When CaYAgTe3 (space group Cmcm) is calculated with HSE06, the theoretical smallest direct gap is 1.641 eV. When ordered Sn0.25Si0.75 (space group P2/m, no. 10) is calculated with r2SCAN+rVV10, the theoretical smallest direct gap is 0.262 eV. When Zr3SSe5 (space group P3m1, no. 156) (at p = 4 GPa) is calculated with M08-SO, the theoretical smallest direct gap is 3.681 eV. When NaLi2AuI4 (space group I-42m, no. 121) (cell parameters taken from NaLi2AgI4) is calculated with HSE06, the theoretical smallest direct gap is 3.456 eV. We ran TPSS on KNbTe2 (space group P63/mmc, no. 194) and found that its theoretical smallest direct gap is 0.819 eV. When ordered AlP0.2As0.4Sb0.4 (space group Imm2, no. 44) is calculated with HSE06, the theoretical smallest direct gap is 1.610 eV and the hole mass (harmonic mean over directions) is 0.253 m_e. When ordered NaSn0.5Ge0.5Br3 (space group R3, no. 146) is calculated with HSE06 (remark: doubtful: the cell's symmetry or starting geometry may have kept it from a lower structure), the theoretical smallest direct gap is 2.321 eV. When ZrTeS4 (space group P2/m, no. 10) is calculated with HSE06+D3, the theoretical smallest direct gap is 1.611 eV. We ran HSE12 on digallium pentatelluride (Ga2Te5) (space group I4/m, no. 87) (uniaxial ε_[100] = +2.25%, ε⊥ = 0) and found that its theoretical smallest direct gap is 1.969 eV, its energy relative to the unstrained cell is 1.967 meV/atom and its uniaxial stress, positive in tension is 0.833 GPa. Measurements on Ga2Te5 (I4/m) find a smallest direct gap of 1.36 eV (film, optical absorption corrected for scattering). When barium trisulfide (BaS3) (space group Aea2, no. 41) ([010] axis strained uniaxially by +1.2%) is calculated with PBEsol+D3(BJ), the theoretical smallest direct gap is 0.960 eV. When BaS3 (P-421m) is measured, the optical gap is 2.6 eV (give or take 0.1, at room temperature, from a Tauc plot of transmittance, on a polycrystalline film). When Cu2O (space group Pn-3m) is calculated with HSE06, the theoretical smallest direct gap is 1.960 eV. In experiments on Cu2O (Pn-3m), the band gap is 2.16 eV. We ran DD-r2SCANH on B3N2As (space group I-4m2, no. 119) ([110] axis strained uniaxially by +1.5%) and found that its theoretical smallest direct gap is 2.088 eV. We ran HSE06 on Ag2HgSnS3Se (space group Cm, no. 8) ([010] axis strained uniaxially by -2%) and found that its theoretical smallest direct gap is 0.867 eV, its energy relative to the unstrained cell is 1.682 meV/atom and its uniaxial stress, positive in tension is -0.996 GPa. We ran HSE06 on bismuth oxyselenide (Bi2O2Se) (space group I4/mmm, no. 139) ([001]–[110] shear strain: +4.5%) and found that its theoretical smallest direct gap is 2.197 eV, its energy relative to the unstrained cell is 1.490 meV/atom and its shear stress is 0.669 GPa. We ran evGW0@PBEsol on BaSeI (space group Immm, no. 71) (cell parameters taken from BaTeI) and found that its theoretical smallest direct gap is 4.075 eV. We ran r²SCAN on CdSiN2 (space group I-42d, no. 122) and found that its theoretical smallest direct gap is 2.755 eV.